DFT results

## SnGePCl, free-standing 2D crystal
LAK results
electron affinity (EA): 4.12 eV

## marcasite-type RuTe2, uniaxial [100] strain of +1.2%
PBE+rVV10L results
calculated electronic band gap: 0.22 eV
experimental value: unstrained RuTe2 (phase not stated): band gap = 0.25 eV

## 4H-SiC, initialized in form 2 of P63mc
rev-vdW-DF2 results
volume: 10.4 Å³/atom
experimental value: SiC (R3m): volume = 10.36 Å³/atom (diffraction)

## Ag2In2SeTe3 (Amm2, No. 38)
PET-MAD-S 1.6 (machine-learned potential) results
compression modulus: 38 GPa

## Bi4Sb2Te9 (C2/m, No. 12), uniaxial [010] strain of -1.5%
DFT (LDA) results
remark: doubtful: the gap is so narrow that the bands may be crossed or inverted
calculated electronic band gap: 0.12 eV

## SrFeCO2 (P4/mmm, No. 123), uniaxial [001] strain of -3%
SevenNet-0 (machine-learned potential) results
E(ε) − E(0): 15.67 meV/atom
uniaxial stress σ (positive in tension): -15.45 GPa

## manganese zinc oxide MnZnO3 (R32, No. 155), +1.5% (0001) biaxial strain
DFT (LDA) results
calculated minimum direct band gap: 1.051 eV

## Zr-Al compound ZrAl8 (I4/mmm, No. 139), lattice fixed to that of ZrGa8
DFT (LDA) results
calculated electronic band gap: 0.00 eV

## LaGeNO2 (Pmma)
DFT-PBE results
remark: without LO-TO splitting
top zone-centre optical mode: 867 cm^-1

## CoPtGeSi (Pmn2_1, No. 31)
DFT-PBE results
electronic DOS in a window of about ±0.2 eV centered on the Fermi energy: 0.195 states/eV per atom

## cadmium zinc selenide CdZnSe2 (P3m1, No. 156), -3% [1-100] uniaxial strain, lateral dimensions fixed
HSE06@PBE results
calculated electronic band gap: 1.62 eV
experimental value: unstrained CdZnSe2 (alloy, F-43m): band gap = 2.1 eV (experimental value quoted from Adachi's 2009 compilation)

## Fe4AsPCl2 (P4mm, No. 99), FM spin arrangement
PBE+D3(BJ) results
net magnetic moment μ: 1.11 μB per atom

## CdZnH2F2 (Cmmm), at 5 GPa
DFT-PBEsol results
calculated electronic band gap: 0.49 eV

## ReSTe (P6_3mc, No. 186)
SCAN results
remark: doubtful: it includes the strain energy of another functional's geometry
ΔEf: -0.01 eV per atom

## NaFeP2S7 (C2, No. 5)
PET-OMat-S (machine-learned potential) results
shear modulus (VRH average): 8.02 GPa
Hill-averaged Young's modulus: 20.57 GPa
isotropic Poisson ratio (VRH): 0.282
polycrystalline longitudinal sound velocity: 3.437 km s⁻¹
speed of sound (shear waves, polycrystal): 1.894 km s⁻¹
ΘD (elastic): 215.9 K

## hafnium zirconium tungsten carbide HfZr3WC5 (R3m, No. 160), uniaxial [11-20] strain of +3%
vdW-DF-cx results
electronic DOS in a window of about ±0.2 eV centered on the Fermi energy: 0.231 states/eV per atom

## Fe2CoCu (P2/m), +2.4% biaxial strain in the (001) plane
LDA (VWN) results
calculated electronic band gap: 0.00 eV

## cobalt nickel silicide Co2NiSi6 (P-3m1, No. 164)
MS2 results
electronic DOS in a window of about ±0.2 eV centered on the Fermi energy: 0.218 states/eV per atom

## epsilon-Mn
DFT-r2SCAN results
volume: 10.4 Å³/atom
experimental value: Mn (I-43m): volume = 12.20 Å³/atom (diffraction)

## Re2Se3S, free-standing 2D crystal, lattice fixed to that of Ta2Se3S
revPBE results
remark: doubtful
WF: 4.61 eV

## MnPS3 (C2/m, No. 12)
rev-vdW-DF2 results
length of lattice vector a: 5.994 Å
b: 10.40 Å
length of lattice vector c: 6.695 Å
theoretical density: 3.035 g cm⁻³
average nearest-neighbor distance ⟨dNN⟩: 2.149 Å
cell angle beta (conventional cell): 107.2 deg
experimental value: a = 6.077, b = 10.55, c = 6.805 Å (monoclinic layered, powder XRD, on the paper's own axes)

## indium gallium selenide InGaSe2 (P3m1, No. 156), uniaxial [11-20] strain of -3%
PBEsol+D3(BJ) results
mh* (harmonic average over directions): 0.264 m₀
E(ε) − E(0): 5.152 meV/atom
uniaxial stress σ (positive in tension): -2.268 GPa

## TaVSn2S6TeSe (P3m1), +0.8% biaxial strain in the (0001) plane
HSEsol results
calculated electronic band gap: 0.00 eV

## W5N6 (P63/mcm)
MACE-MPA-0 (machine-learned potential) results
remark: without LO-TO splitting
top zone-centre optical mode: 461 cm^-1

## lead zirconium tin oxide Pb2ZrSnO6 (P4mm, No. 99), +1% (110) biaxial strain
DFT-PBEsol results
calculated electronic band gap: 2.23 eV

## Ni-Ag-Cu compound NiAgCu2 (R-3m, No. 166)
EAM (force field) results
volume: 13.4 Å³/atom

## H4MnO2Br2 (C2/m)
DFT-r2SCAN results
remark: not the ground state
length of lattice vector a: 7.773 Å
b: 8.879 Å
length of lattice vector c: 3.887 Å
theoretical density: 3.146 g cm⁻³
average nearest-neighbor distance ⟨dNN⟩: 1.411 Å
cell angle beta (conventional cell): 99.24 deg
experimental value: density = 3.102 g/cm³ (CoCl2·2H2O type, monoclinic, 298 K, X-ray density)

## cubic PbMoO3, 2 GPa
DFT (LDA) results
volume: 12.2 Å³/atom

## zinc tin lead bromide ZnSnPbBr6 (P312, No. 149), 8 GPa
DFT-PBEsol results
length of lattice vector a: 6.583 Å
length of lattice vector c: 6.184 Å
theoretical density: 6.229 g cm⁻³
average nearest-neighbor distance ⟨dNN⟩: 2.574 Å
average of the 6 shortest interatomic distances from the Zn site: 2.495 Å

## LaLuO3 (C2/m), +2% uniaxial strain along [100], other dimensions held
MACE-MPA-0+D3(BJ) (machine-learned potential) results
E(ε) − E(0): 3.465 meV/atom
uniaxial stress σ (positive in tension): 3.713 GPa

## Zr3Ge3N8 (Imm2)
DFT-PBEsol results
remark: doubtful
length of lattice vector c: 9.101 Å

## bismuth titanium oxide BiTiO3 (R3m, No. 160)
DFT-PBE results
ΔEf: -1.98 eV per atom